Q: What does r²SCAN give for AlGaPt in F4̄3m?
A: The bulk modulus is 141 GPa.

Task: estimate the HSE result for MgBa₂PoO₆ in Fm3̄m.
Answer: computed least direct gap 2.02 eV

Task: estimate the r²SCAN+rVV10 result for the (101) TaCuTl₂Te₄ surface in C2/c.
Answer: surface energy 0.2 J/m²

When Nb2N (hexagonal close-packed, P63/mmc) is measured, the density is 8.31 g/cm³.
Task: estimate the r²SCAN result for β-Nb₂N.
Answer: density 8.21 g/cm³, energy above competing phases -149 meV/atom, cohesive energy 6.94 eV/atom and states at Fermi level 0.37 per eV per atom

Task: estimate the r²SCAN result for the (101̄0) Al₅C₃N surface in P6₃/mmc.
Answer: surface energy 1.8 J/m²

Q: What does the study of a defect (r²SCAN+rVV10, against HSE06's band edges) give for interstitial H in TlDyS2 in R-3m?
A: The defect's formation energy in mid-gap, under the growth that favours it is 1.80 eV and the formation energy of interstitial H⁺ at the valence-band top is 1.16 eV.

Experiment gives ZnS (phase not stated) a density of 4.08 g/cm³. Experiment gives ZnS (zinc blende, F-43m) a cohesive energy of 609 kJ/mol.
Task: estimate the r²SCAN+rVV10 result for ZnS in Pnnm.
Answer: density 4.01 g/cm³ and cohesive energy 3.29 eV/atom

Q: What does r²SCAN+rVV10 give for a neutral silver monovacancy in MnAg₂Na₄Cl₈ in C2/m?
A: The change of the net moment by a vacancy is 0.00 μB.

Task: estimate the DD-r²SCANH with spin-orbit coupling result for Ga₂Si₃O₉ in P1̄.
Answer: computed band gap 7.4 eV

Experimentally, La4Ti3O12 (R-3) has a band gap of 3.95 eV (powder, diffuse reflectance onset).
Q: What does HSE give for La4Ti3O12 in P-3?
A: The computed least direct gap is 4.50 eV.

Q: What does HSE give for V₂SiO₄ in Imma?
A: The computed least direct gap is 3.08 eV.

Q: What does r²SCAN+rVV10 give for Ag₁₀Te in I4/mmm?
A: The formation energy is 0.0 eV per atom.

Task: estimate the r²SCAN result for the (111) ordered Ta₀.₅Nb₀.₅ surface in P4₂/mmc.
Answer: surface energy 2.5 J/m²

Task: estimate the r²SCAN result for Ca2Y2Hf4N7 in P3m1.
Answer: formation energy -1.7 eV per atom

Task: estimate the r²SCAN result for Ca5Tb4Ge10 in Amm2 (remark: 4f moments left out).
Answer: magnetic moment 0.0 μB per atom

Task: estimate the r²SCAN result for a neutral oxygen monovacancy in Ti₂MnO₄ in Pnnm (O-rich conditions).
Answer: formation energy 5.2 eV

Task: estimate the GGA-PBEsol result for the (0001) Pt₂Ta₈C₇ surface in P3̄m1.
Answer: surface energy 1.5 J/m²

Task: estimate the r²SCAN+rVV10 result for WPd₂CuTe₄ in P4̄2m.
Answer: volume 26 Å³ per atom

Q: What does r²SCAN give for LiRh7O12 in R3?
A: The density is 7.36 g/cm³, the energy above competing phases is 32 meV/atom, the cohesive energy is 4.68 eV/atom and the states at Fermi level is 0.41 per eV per atom.

Q: What does HSE06+D3 give for TlGaO₂(OH)F·H₂O in Cmc2₁?
A: The formation energy is -1.3 eV per atom.

In the lab, V5Si3 (I4/mcm) shows a shear modulus of 101 GPa and a Young's modulus of 257 GPa (D8m).
Task: estimate the r²SCAN result for tetragonal V₅Si₃.
Answer: shear modulus 130 GPa and Young's modulus 323 GPa

Task: estimate the HSE result for Sc₂BeS₄ in Pnma.
Answer: computed least direct gap 2.80 eV

Task: estimate the RPBE result for the (010) Co₄EuKP₄ surface in Cmmm (remark: on (010), nearest to P).
Answer: energy of N2's fragments side by side in RPBE -0.56 eV

Task: estimate the r²SCAN result for Yb2C in P-3m1.
Answer: formation energy -0.1 eV per atom

Task: estimate the r²SCAN result for the (113̄) Pt₅Ni₄ surface in C2/m.
Answer: surface energy 1.7 J/m²

Q: What does HSE give for Ti₂Pb₃O₇ in Cmc2₁?
A: The computed band gap is 3.5 eV.

Task: estimate the r²SCAN+rVV10 result for Re₁₀Ta₂₄BaGe₄ in P4/mmm.
Answer: bulk modulus 177 GPa

Q: What does r²SCAN+rVV10 give for CaBa₂As₄ in Fdd2?
A: The volume is 30 Å³ per atom.

Task: estimate the HSE06+D3 result for ScBiO₄ in P4/nbm.
Answer: computed band gap 2.5 eV

Task: estimate the r²SCAN+rVV10 result for PbSr₅B₂N₄ in I4/mmm.
Answer: volume 19 Å³ per atom

Q: What does r²SCAN give for OsCr₂Sr₂TlO₁₂ in C2/c?
A: The mean surface energy of the equilibrium shape is 0.24 J/m², the share of the equilibrium shape on its main form of face is 59 %, the flatness of the equilibrium shape is 2.8 and the formation energy of a 5 nm particle is -1.978 eV per atom.

Task: estimate the r²SCAN+rVV10 result for HgCa₂N₂ in I4/mmm.
Answer: volume 17 Å³ per atom